Computed values

CsAgZnTe2 [I-4m2] by r2SCAN => cell volume per atom 32.3 Å³/atom
Mg2Cd2HgSe5 [Imm2] by r2SCAN => cell volume per atom 27.9 Å³/atom
HfSH2 [Pmn2_1] by HSE06 => cell volume per atom 10.9 Å³/atom
Tl2ZnF4 [I4/mmm] by r2SCAN => cell volume per atom 16.7 Å³/atom
Ti3Nb2AlRu6 [C2/m] by PBEsol => cell volume per atom 14.4 Å³/atom
CoPdCu2N [P4/mmm] by PBEsol => cell volume per atom 10.9 Å³/atom
Mo2Cr3Fe [R-3m], external pressure of 8 GPa by PET-OMat-S (machine-learned potential) => cell volume per atom 12.4 Å³/atom
CaInAlCl2F4 [C2] by HSE06 => cell volume per atom 21.4 Å³/atom
Hg3Zn2Se2Te3 [Imm2] by r2SCAN => cell volume per atom 30.0 Å³/atom
Ge8SSe3Te4 [R-3m] by r2SCAN => cell volume per atom 24.1 Å³/atom
SrLi2O2 [I4_1/amd] by HSE06 => cell volume per atom 13.5 Å³/atom
Ni2In3 [P-3m1], uniaxially strained by -0.8% along [11-20] by r²SCAN+rVV10 => cell volume per atom 17.3 Å³/atom [observed: unstrained Ni2In3 (P-3m1): volume 17.65 Å³/atom (diffraction)]